First-principles data

Q: What does PET-OMat-S (machine-learned potential) give for MgPb2SSe2 in Cmc21?
A: The formation energy from the elements is -0.77 eV atom⁻¹.

Q: What does r²SCAN give for Al7Ni2Nb2Ta in Cm, no. 8?
A: The formation energy from the elements is -0.31 eV atom⁻¹.

Task: estimate the BLYP result for Pt2MoSe4STe in Cm, no. 8 (remark: doubtful: it includes the strain energy of another functional's geometry).
Answer: formation energy from the elements -0.20 eV atom⁻¹

Task: estimate the PET-OMAD-S (machine-learned potential) result for Sn4Mg2Se5Te in P3m1, no. 156.
Answer: formation energy from the elements -0.64 eV atom⁻¹

Task: estimate the HSE06 result for PbGe4Se5 in Immm, no. 71 (remark: doubtful: it includes the strain energy of another functional's geometry).
Answer: formation energy from the elements -0.21 eV atom⁻¹

Task: estimate the PBEsol result for AlCd2AgSe4 in P1, no. 1 (P1 order with 58% unlike pairs).
Answer: formation energy from the elements -0.53 eV atom⁻¹

Q: What does PBEsol give for B6P2AsSb3 in P3m1?
A: The formation energy from the elements is 0.18 eV atom⁻¹.

Task: estimate the LDA result for SiSb4S7 in P-3m1 (remark: doubtful: it includes the strain energy of another functional's geometry).
Answer: formation energy from the elements -0.29 eV atom⁻¹

Task: estimate the optPBE-vdW result for Ni2Sc7Te2 in Imm2, no. 44 (remark: doubtful: it includes the strain energy of another functional's geometry).
Answer: formation energy from the elements -0.65 eV atom⁻¹

As measured, LaSb2 (Cmce) has a formation enthalpy of -276 kJ/mol (300 K, direct-reaction isoperibol calorimetry).
Q: What does AM05 give for lanthanum diantimonide in P4/nmm, no. 129 (remark: doubtful: it includes the strain energy of another functional's geometry)?
A: The formation energy from the elements is -0.81 eV atom⁻¹.

Q: What does r²SCAN give for ZrIr2Si in Cmcm?
A: The formation energy from the elements is -1.02 eV atom⁻¹.

Q: What does OFR2 give for Sc3Ni in Cmcm (remark: doubtful: it includes the strain energy of another functional's geometry)?
A: The formation energy from the elements is -0.25 eV atom⁻¹.

Task: estimate the PET-OMAD-S (machine-learned potential) result for Al2ZnW in I-4m2, no. 119.
Answer: formation energy from the elements -0.10 eV atom⁻¹

Task: estimate the PBEsol+D3 result for AlGa3NAs3 in Pmm2, no. 25 (remark: doubtful: it includes the strain energy of another functional's geometry).
Answer: formation energy from the elements -0.30 eV atom⁻¹

Task: estimate the r²SCAN result for Nb2MoAl12 in Cm.
Answer: formation energy from the elements -0.22 eV atom⁻¹

Task: estimate the HSE06 result for Mo2Ba2NO5 in P4/mmm, no. 123.
Answer: formation energy from the elements -2.13 eV atom⁻¹

Q: What does PBEsol give for AlAg2NaCl6 in Fm-3m, no. 225?
A: The formation energy from the elements is -0.91 eV atom⁻¹.

Q: What does PBEsol give for Ta6ON5 in I4/mmm, no. 139?
A: The formation energy from the elements is -1.10 eV atom⁻¹.

Q: What does PBEsol give for Sn3GeSi8 in Cm, no. 8?
A: The formation energy from the elements is 0.20 eV atom⁻¹.

In the lab, Na6Si2O7 (phase not stated) shows a formation enthalpy of -3583 kJ/mol (298 K).
Q: What does optB88-vdW give for sodium pyrosilicate in P2/c, no. 13 (remark: doubtful: it includes the strain energy of another functional's geometry)?
A: The formation energy from the elements is -2.35 eV atom⁻¹.

Q: What does PBEsol+SOC give for Al3PtTa2 in R-3m, no. 166?
A: The formation energy from the elements is -0.59 eV atom⁻¹.

Task: estimate the r²SCAN result for Zr4GeCdC2 in P-6m2, no. 187.
Answer: formation energy from the elements -0.80 eV atom⁻¹

Q: What does r²SCAN give for Sn5AuSc in P4/mmm, no. 123?
A: The formation energy from the elements is -0.06 eV atom⁻¹.

Task: estimate the vdW-DF result for RuCoTa in P63/mmc, no. 194 (remark: doubtful: it includes the strain energy of another functional's geometry).
Answer: formation energy from the elements -0.26 eV atom⁻¹